Ga2Al3P2Sb3 [R3m], at 1.5 GPa
functional: HSE06 hybrid DFT
calculated band gap: 1.06 eV

cubic TiMo₂Ir [F-43m, No. 216], lattice fixed to that of TiMo₂Al
functional: r2SCAN meta-GGA
phonon-limited resistivity at 300 K: 53.0 μΩ cm

hexagonal PtCd₅ [P-62m, No. 189], lattice fixed to that of PtAg₅
functional: GGA-PBEsol
resistivity times mean free path, ρλ (along c): 9.449 10⁻¹⁶ Ω m²

monoclinic KNaAg₂C₄N₄ [P2/m, No. 10]
functional: GGA-PBEsol
volume: 20.1 Å³/atom

NaAlSe2 [C2]
functional: r2SCAN meta-GGA
remark: without LO-TO splitting
highest zone-center phonon frequency: 443 cm-1

hexagonal Ca₃CuAl₃Ge₂ [P-62m, No. 189]
functional: r2SCAN meta-GGA
volume: 20.2 Å³/atom

tetragonal Ti₂Mo₂GeSi [P4mm, No. 99]
functional: MACE-MPA-0 (machine-learned potential)
formation energy: -0.52 eV/atom

cubic Sc₄Rh₄Te₃S [P-43m, No. 215]
functional: GGA-PBEsol
bulk modulus: 124 GPa

α-SnO [P4/nmm, No. 129], ε = -3% along [110], all other strain components zero
functional: v2-sregTM
density of states within about 0.2 eV of the Fermi level: 0.062 states/eV per atom

trigonal InAl₂P₂Bi [P3m1, No. 156]
functional: r2SCAN meta-GGA
formation energy: -0.25 eV/atom

YRh3Ga2 [P6/mmm]
functional: HSE06 hybrid DFT
elastic constant C44: 86.02 GPa
Poisson's ratio (Hill average): 0.269
longitudinal speed of sound in a polycrystal: 5.614 km/s
transverse speed of sound in a polycrystal: 3.154 km/s
elastic Debye temperature: 407.9 K

tetragonal MoMgZn₂ [P4/mmm, No. 123], lattice fixed to that of MoAgZn₂
functional: WC
density of states within about 0.2 eV of the Fermi level: 0.465 states/eV per atom
mean Fermi velocity: 5.744 10⁵ m/s

trigonal Ag₃AlGa₂S₆ [P31m, No. 157]
functional: GGA-PBEsol
shear modulus (Hill average): 29.59 GPa
Young's modulus (Hill average): 79.41 GPa
highest zone-centre vibration of the computed cell: 391.5 cm⁻¹
energy of mixing from AgAlS2 and AgGaS2 in the P3m1 structure: 1.386 meV/atom
Poisson's ratio (Hill average): 0.342
longitudinal speed of sound in a polycrystal: 4.871 km/s

trigonal BeZnS₂ [P3m1, No. 156]
functional: WC
lowest optical phonon at the zone centre (negative if imaginary): 108.1 cm⁻¹

Ta3Al5 [Fmm2]
functional: r2SCAN meta-GGA
volume: 16.6 Å³/atom

orthorhombic N₃Cl [Cmc2₁, No. 36], at 4 GPa
functional: PET-OMAD-S+D3(BJ) (machine-learned potential)
lowest optical phonon at the zone centre (negative if imaginary): 96.19 cm⁻¹

tetragonal BeZnSn₂As₄ [I-42m, No. 121]
functional: DFT-LDA
remark: doubtful: it includes the strain energy of another functional's geometry
formation energy: -0.14 eV/atom

trigonal CdSbP [P3m1, No. 156]
functional: rVV10
volume: 24.9 Å³/atom

monoclinic SrAl₄S₇ [C2/c, No. 15], +1% [010] uniaxial strain
functional: GLLB-SC
calculated smallest direct gap: 5.125 eV

tetragonal SrAgSi₃ [I4mm, No. 107], (110) plane strained biaxially by +2.4%
functional: PET-MAD-S 1.6 (machine-learned potential)
remark: without LO-TO splitting
highest zone-center phonon frequency: 335 cm-1

tetragonal MgLaPd₂Ge [I-4m2, No. 119]
functional: MS2
formation energy: -0.71 eV/atom

trigonal Co₃Ag₂Ru₃ [P3m1, No. 156], lattice fixed to that of Co₃Ag₂Cu₃
functional: r2SCAN meta-GGA
mean distance to the nearest neighbour: 2.514 Å
mean distance from the Ru site to its 12 nearest neighbours: 2.628 Å

Sn3Se4Te2 [P-3m1]
functional: vdW-DF2
formation energy: -0.15 eV/atom

orthorhombic Nb₅Ni [Cmmm, No. 65], (001) plane strained biaxially by +1%
functional: r2SCAN meta-GGA
volume: 16.9 Å³/atom
experiment: unstrained Nb5Ni (Fd-3m): volume = 16.44 Å³/atom (diffraction)